monoclinic SiGe2N4(010) in P2_1/m, No. 11, 4.5 Å film
functional: r2SCAN
electron affinity: 5.37 eV

Ti2GeO6 in P42/mnm, (001) surface, 4.4 Å film
functional: r2SCAN+D3(BJ)-ATM
electron affinity: 3.63 eV

tetragonal ordered Cd0.8Zn0.2S0.8Te0.2(100) in I-4m2, No. 119, 8.3 Å film
functional: HSE06
electron affinity: 3.82 eV

CsPbCl2Br in P4/mbm, (101) surface, 9.4 Å film
functional: r2SCAN+D3(BJ)
electron affinity: 2.54 eV

YScN2 in I41/amd, (001) surface, 13.9 Å film
functional: MS2
electron affinity: 2.98 eV

monoclinic Sc3NO3(010) in P2_1/m, No. 11, 6.3 Å film
functional: HSE12
electron affinity: 1.71 eV

trigonal discandium trisulfide in P-3m1, No. 164, nanosheet, 2 layers
functional: rev-vdW-DF2
electron affinity: 5.34 eV

GeS in P3m1, sheet, 3 layers
functional: r2SCAN+rVV10
remark: doubtful
electron affinity: 5.27 eV
observed: GeS (Pnma): electron affinity 4.11 eV (photoemission ionisation energy minus band gap)

Sr2ScO3F in P4/nmm, (100) surface, 4.0 Å film
functional: r2SCAN+D3(BJ)-ATM
electron affinity: 1.06 eV

tetragonal AgBa2SbO6(100) in I4/m, No. 87, 11.2 Å film
functional: HSE03
electron affinity: 5.05 eV

orthorhombic Cd6SSe5(100) in Cmmm, No. 65, 8.4 Å film
functional: HSE06
remark: doubtful
electron affinity: 5.19 eV

BiSF in P3m1, sheet, 3 layers
functional: LDA
remark: doubtful
electron affinity: 6.96 eV

tetragonal NbRb2O3F(100) in I4mm, No. 107, 8.0 Å film
functional: r2SCAN
electron affinity: 0.92 eV

trigonal CdBeSSe(11-20) in P3m1, No. 156, 13.3 Å film
functional: HSE06
electron affinity: 3.24 eV

orthorhombic ordered In0.8Ga0.2As0.2Sb0.8(010) in Imm2, No. 44, 9.0 Å film
functional: HISS
electron affinity: 3.85 eV

monoclinic SnLa2SrO6(001) in P2_1/c, No. 14, 6.0 Å film
functional: r2SCAN+D3(BJ)
electron affinity: 2.60 eV